Computed values

NbZrSi2Sb2 (P4mm) by rev-vdW-DF2 -> volume 19.3 Å3/atom
SnRu2Hf (Fm-3m), using the TiRu2Sn cell parameters by r2SCAN+SOC -> theoretical band gap 0.00 eV
HgW8 (I4/mmm) by LDA -> N(E) within ~0.2 eV of EF 0.729 states/eV per atom
CdAlPSe (R3m) by GAM -> hole conductivity effective mass (directional harmonic mean) 0.348 mₑ, G_VRH 30.27 GPa, Hill Young's modulus EH 77.18 GPa, C11 100.4 GPa, C12 33.94 GPa
BaNb2O6 (P4/mmm) by TM (remark: doubtful) -> hole conductivity effective mass (directional harmonic mean) 1.401 mₑ
body-centered cubic Ba, (001)-plane biaxial strain: +3%, cell clamped out of plane by HSEsol -> theoretical band gap 0.00 eV [observed: unstrained Ba (bcc, Im-3m): band gap = 0 eV (a metal, no gap)]
In3HfN4 (Pm-3m), (110)-plane biaxial strain: +1.6%, cell clamped out of plane by r²SCAN -> average nearest-neighbor distance ⟨dNN⟩ 2.356 Å, shortest In–X distance (X in the first shell) 2.356 Å, first-shell In bond distance (max.) 2.374 Å
cubic diamond (C), biaxial ε∥ = +1.5%, (110) plane by HSE06 -> theoretical lowest direct bandgap 6.582 eV [observed: unstrained C (diamond, Fd-3m): smallest direct gap = 7.4 eV (single crystal, 300 K, type IIa, optical)]
CdMg3TeS3 (R3m), ε_[11-20] = -1%, uniaxial by r²SCAN -> εs 7.4
Zn3SSe2 (I-4m2), +1.6% biaxial strain in the (001) plane by GGA-PBEsol -> theoretical lowest direct bandgap 1.375 eV
Cs5K3S2Se2 (Cm), +2.4% uniaxial strain along [100] by r²SCAN (remark: without LO-TO splitting) -> ω_max(Γ) 175 cm-1
Co2Fe (C2/c), -1.2% uniaxial strain along [010] by GGA-PBEsol (remark: without LO-TO splitting) -> ω_max(Γ) 310 cm-1
TaTi5 (P-62m) by EAM (force field) (remark: doubtful: the cell is unstable against strain in DFT) -> C44 32.80 GPa, Hill-averaged Poisson ratio 0.368, polycrystalline P-wave velocity 4.818 km/s, polycrystalline transverse sound velocity 2.202 km/s, Debye characteristic temperature from elastic data 283.1 K
tetragonal ZrO2, biaxial ε∥ = +2%, (100) plane by DD-r2SCANH -> theoretical lowest direct bandgap 6.243 eV [observed: ZrO2 (tetragonal, P42/nmc): smallest direct gap = 5.87 eV (film, nanostructure, 5 nm layers in Al2O3 nanolaminate, Al2O3 absorption subtracted, optical transmission and reflection)]
AlCuPtRh (Pmmm) by GGA-PBEsol -> incompressibility 219 GPa
TiZrBa2S6 (Fm-3m) by MACE-MPA-0 (machine-learned potential) (remark: without LO-TO splitting) -> ω_max(Γ) 416 cm-1
Hg3BeS4 (P-43m) by PET-MAD-S 1.6 (machine-learned potential) -> incompressibility 64 GPa
Cd4BeS5 (I-4m2) by GGA-PBEsol -> C13 59.20 GPa, C33 93.41 GPa, C44 28.43 GPa, Hill-averaged Poisson ratio 0.354, polycrystalline P-wave velocity 4.537 km/s, polycrystalline transverse sound velocity 2.155 km/s
HgTa3 (Pm-3n) by vdW-DF2 -> theoretical band gap 0.00 eV
Pb2Hg2SSeTe2 (Cmm2) by r²SCAN -> E_form -0.25 eV atom⁻¹
AuRh (Fddd) by WC -> N(E) within ~0.4 eV of EF 1.229 states/eV per atom, spin polarization P close to the Fermi level -9.22 %, maximum local spin moment 0.793 μB
BiAlTe3 (P21/m), on the lattice of BiSbTe3 by PBE0-1/3 (remark: doubtful: the k-mesh, or the interpolation on it, may be too coarse) -> theoretical lowest direct bandgap 1.513 eV
Au4La (I4/mmm) by GGA-PBEsol -> C33 154.9 GPa, C44 15.82 GPa, Hill-averaged Poisson ratio 0.417, polycrystalline P-wave velocity 3.118 km/s, polycrystalline transverse sound velocity 1.176 km/s, Debye characteristic temperature from elastic data 144.2 K
D1a Ni4W, ε_[100] = -2%, uniaxial by CHGNet 0.3.0 (machine-learned potential) -> lowest zone-center optical phonon frequency (negative if imaginary) 115.8 cm-1
H6O2ICl (R3m) by HSE06+BSE -> binding energy Eb of the lowest-energy direct exciton 0.737 eV, lowest bright exciton energy 4.918 eV, refractive index at λ = 589 nm from the Bethe–Salpeter equation 1.789
AlPO4 (Cmmm) by HSE06 (remark: doubtful: it includes the strain energy of another functional's geometry) -> E_form -2.49 eV atom⁻¹ [observed: AlPO4 (P3221): formation enthalpy = -1734 kJ/mol (298.15 K, HF solution calorimetry of Juza et al.)]
RhVTaTi (F-43m) by LDA -> E_form -0.35 eV atom⁻¹
ZnN6 (P21/c), ε_[010] = -0.75%, uniaxial by PBEsol+D3(BJ) -> theoretical band gap 3.49 eV
AuSnSb (P3m1), at 3 GPa by r²SCAN (remark: without LO-TO splitting) -> ω_max(Γ) 131 cm-1
AlSrF6 (Fm-3m), (001)-plane biaxial strain: +3.6%, cell clamped out of plane by GGA-PBEsol -> lowest zone-center optical phonon frequency (negative if imaginary) 65.43 cm-1
SnPdTe3S (Cm) by rVV10 (remark: without LO-TO splitting) -> ω_max(Γ) 199 cm-1
AlBNAs (R3m), -1% biaxial strain in the (11-20) plane by PET-OMAD-S (machine-learned potential) -> energy difference ΔE with respect to the unstrained lattice 2.439 meV atom⁻¹, ⟨σ∥⟩ (tension positive) -3.362 GPa